Benchmark for Gd4Si3S12 (P21/c)

Density: calculated: r²SCAN 4.08 g/cm³ | experiment: 4.185 g/cm³ (monoclinic, single crystal, calculated from X-ray cell)
Volume: calculated: r²SCAN 23.52 Å³/atom | experiment: 22.93 Å³/atom (diffraction)